Computed values

r2SCAN meta-GGA run on Hf2Ni4ZnAl in P-3m1 finished: V/N = 14.1 Å³/atom
r2SCAN meta-GGA run on monoclinic CoPdZnZr2 in P21/m finished: V/N = 16.9 Å³/atom
r2SCAN+U+rVV10 run on CuNi2(SeO3)2Cl2 in C2/m finished: V/N = 14.1 Å³/atom
r2SCAN meta-GGA run on trigonal Ge2Ir2MgZn3 in P3m1 finished: V/N = 15.8 Å³/atom
r2SCAN meta-GGA run on La3Ir2Pt2Ge4 in Immm finished: V/N = 20.8 Å³/atom
r2SCAN+U run on spinel mercury chromite finished: V/N = 11.8 Å³/atom; vs lab value: volume = 11.53 Å³/atom (293 K, diffraction)
r2SCAN meta-GGA run on monoclinic Ni3YZn9 in C2/m finished: V/N = 14.0 Å³/atom
r2SCAN meta-GGA run on tetragonal CoGaRh2 in P4/mmm finished: V/N = 13.2 Å³/atom
r2SCAN meta-GGA run on Mg4Ir2InGe in P-6m2 finished: V/N = 18.3 Å³/atom
r2SCAN+U run on triclinic Ba2Cu2F12V in P-1 finished: V/N = 13.5 Å³/atom
r2SCAN meta-GGA run on hexagonal Cs2Mo3O12Se in P63 finished: V/N = 16.2 Å³/atom
r2SCAN meta-GGA run on ScPt6Zn in P4/mmm finished: V/N = 15.2 Å³/atom
r2SCAN+rVV10 run on monoclinic CdHg2K2Te4 in C2/m finished: V/N = 33.1 Å³/atom
r2SCAN+U run on triclinic NbO24P6W3 in P1 finished: V/N = 14.1 Å³/atom
r2SCAN meta-GGA run on hexagonal Cu2TeY2 in P-6m2 finished: V/N = 23.2 Å³/atom
r2SCAN meta-GGA run on cubic CaLaMgSn in F-43m finished: V/N = 29.5 Å³/atom